[AM05] rutile-type ZrO2 (space group P42/mnm), +2.4% biaxial strain in the (100) plane: calculated smallest direct gap = 3.442 eV; vs observed: unstrained ZrO2 (monoclinic, P21/c): smallest direct gap 5.3 eV (electron energy loss spectroscopy)